Calculated properties

Zn4Hg2Cd2P4Br3Cl [No. 42] / DFT-PBEsol / volume: 25.4 Å³ per atom
BTaO4 [No. 141] / MACE-MPA-0+D3(BJ) (machine-learned potential) / volume: 8.9 Å³ per atom [observed: volume = 8.82 Å³/atom (diffraction)]
Cd4SeS2Te [Pmm2] / DFT (LDA) / volume: 27.3 Å³ per atom
SnPb4SeTe4 [No. 160] / PET-OMAD-S (machine-learned potential) / volume: 31.9 Å³ per atom
Sn2AuPd [No. 164] / PET-OMAD-S (machine-learned potential) / volume: 20.9 Å³ per atom
WS3 [P4/ncc] / r2SCAN+D3(BJ) / volume: 23.9 Å³ per atom
Si2CN4 [No. 41] / MACE-MPA-0 (machine-learned potential) / volume: 13.6 Å³ per atom
SnPb2S2Te [No. 107] / DFT-PBE / volume: 30.8 Å³ per atom
antiperovskite PbCa3O [No. 221] / revPBE+D3(BJ) / volume: 22.4 Å³ per atom [observed: volume = 22.77 Å³/atom (diffraction)]
Au3Ag2Eu [No. 191] / MACE-MPA-0 (machine-learned potential) / volume: 21.7 Å³ per atom
MgCa3Cl8 [No. 12] / PET-MAD-S 1.6+D3(BJ) (machine-learned potential) / volume: 26.1 Å³ per atom
SnZr3S8 [No. 164] / PBE+D3(BJ) / volume: 22.1 Å³ per atom